Calculations on CuSnSb (P3m1) with LDA yield a DOS near E_F (about ±0.2 eV) of 0.419 states/eV per atom and a mean magnitude of the group velocity on the Fermi surface of 10.36 10⁵ m/s. Calculations on GeSi4C5 (P3m1) with r²SCAN yield a transverse elastic wave velocity in the polycrystal of 7.100 km/s and a θ_D from the mean sound velocity of 1057 K. Calculations on CsVCl6 (R-3m) with r²SCAN yield a ΔE_f of -1.5 eV atom⁻¹. Calculations on ThS (Fm-3m) with LDA yield a DOS near E_F (about ±0.2 eV) of 0.642 states/eV per atom. With PBEsol, we obtain for AuCu4 (I4/mmm) a single-crystal elastic constant C33 of 174.5 GPa, a single-crystal elastic constant C44 of 81.30 GPa, a Poisson's ratio from the Hill-averaged bulk and shear moduli of 0.364, a speed of sound (longitudinal, polycrystalline) of 4.431 km/s, a transverse elastic wave velocity in the polycrystal of 2.049 km/s and a θ_D from the mean sound velocity of 295.6 K. With SOGGA11, we obtain for MgScAl6 (P4/mmm) a volume of 18 Å^3/atom. Calculations on SrNi2P2 (I4/mmm) with SevenNet-l3i5 (machine-learned potential) yield a G_H of 24.29 GPa, a Young's modulus E in the Hill approximation of 64.17 GPa, a single-crystal elastic constant C11 of 142.2 GPa, a single-crystal elastic constant C12 of 19.26 GPa, a single-crystal elastic constant C13 of 51.27 GPa and a single-crystal elastic constant C33 of 55.12 GPa. With PET-OMAD-S (machine-learned potential), we obtain for Pb4SnS3Se2 (I4/mmm) (at 2 GPa) a volume of 26 Å^3/atom. With HSE06, we obtain for Hf3Co2Ni2Si5 (Pmm2) (remark: doubtful: it includes the strain energy of another functional's geometry) a ΔE_f of -0.5 eV atom⁻¹. With HISS, we obtain for InSe (C2/m) (-1% uniaxial strain along [100]) a theoretical direct band gap of 2.349 eV. When unstrained InSe (layered) is measured, the smallest direct gap is 1.42 eV (optical). Calculations on alpha-Sr2VO4 with r²SCAN yield a DOS near E_F (about ±0.2 eV) of 0.282 states/eV per atom, an electron spin polarization in an energy window around E_F of 96.93 % and a largest local magnetic moment (spin contribution) of 0.997 μ_B. Calculations on CuCd2ScTe4 (I-42m) with PBEsol (remark: without LO-TO splitting) yield a highest Γ-point phonon frequency of 238 1/cm. With PBEsol, we obtain for CaAgBi (P-6m2) a volume of 26 Å^3/atom. Calculations on SrNbNO2 (P4/mmm) with revPBE0 yield a volume of 13 Å^3/atom. With LDA, we obtain for HfZr3STe7 (P3m1) (at 1.5 GPa) a DOS near E_F (about ±0.4 eV) of 0.342 states/eV per atom. With LDA, we obtain for TiMoTaC3 (P3m1) (at 16 GPa) a DOS near E_F (about ±0.2 eV) of 0.379 states/eV per atom. Calculations on Ca2Ga2O5 (Ima2) with r²SCAN yield a theoretical band-gap energy of 2.9 eV. Calculations on CO2 (Pbcn) with HSE06+D3 yield a conduction-band effective mass of 0.71 m₀. With HSE06, we obtain for C14H18Br2At2N2 (P-1) a theoretical direct band gap of 3.436 eV. Calculations on LTO La2CuO4 with r²SCAN yield a DOS near E_F (about ±0.4 eV) of 0.142 states/eV per atom. With TASK, we obtain for Ni7PdIn4 (P-6m2) a DOS near E_F (about ±0.4 eV) of 0.727 states/eV per atom. With r²SCAN+rVV10, we obtain for an atomically thin sheet of ZrSSe (remark: doubtful) an E_vac − E_VBM of 6.8 eV. With SevenNet-0 (machine-learned potential), we obtain for Sr2Bi2O7 (Imma) a G_H of 50.63 GPa, a Young's modulus E in the Hill approximation of 129.4 GPa, a Poisson's ratio from the Hill-averaged bulk and shear moduli of 0.278, a speed of sound (longitudinal, polycrystalline) of 4.944 km/s, a transverse elastic wave velocity in the polycrystal of 2.740 km/s and a θ_D from the mean sound velocity of 362.3 K. Calculations on Mo2Rh3 (I4/mmm) with PET-OMat-S (machine-learned potential) yield a ΔE_f of 0.1 eV atom⁻¹. Calculations on MnFe2PdCo2 (P4mm) with rVV10 yield a theoretical band-gap energy of 0.0 eV. With HSE06, we obtain for SrZrN2 (I-42d) (at 6 GPa) a volume of 17 Å^3/atom. Calculations on CsInSe3 (Cc) with PET-OMAD-S (machine-learned potential) yield a G_H of 5.50 GPa, a Young's modulus E in the Hill approximation of 14.21 GPa, a Poisson's ratio from the Hill-averaged bulk and shear moduli of 0.292, a speed of sound (longitudinal, polycrystalline) of 2.008 km/s, a transverse elastic wave velocity in the polycrystal of 1.089 km/s and a θ_D from the mean sound velocity of 110.9 K. With rVV10, we obtain for C48H20I4 (P-1) (remark: without LO-TO splitting) a highest Γ-point phonon frequency of 3166 1/cm. Calculations on CaLuSeS (P4mm) with SevenNet-0 (machine-learned potential) yield a volume of 23 Å^3/atom. Calculations on Co2ClI5 (Amm2) with rev-vdW-DF2 (remark: doubtful) yield a hole effective mass m_h* harmonically averaged over directions of 2.197 m₀. Calculations on Sc6WO12 (R-3) (+2% uniaxial strain along [1-100]) with HSE06 yield a c lattice constant of 8.702 angstrom, a ρ_calc of 4.924 g/cm3, a mean nearest-neighbour (NN) spacing of 2.000 angstrom, a smallest first-neighbour distance of oxygen of 1.905 angstrom, a maximum first-shell bond length around oxygen of 2.258 angstrom and a mean ε_trans of -0.621 %. In the lab, unstrained Sc6WO12 (R-3) shows a = 9.321, c = 8.82 Å (diffraction). With r²SCAN+D3(BJ), we obtain for C7H4Cl2O (P21) (at 4 GPa) a lowest ω_opt(Γ) (< 0 if imaginary) of 35.50 1/cm.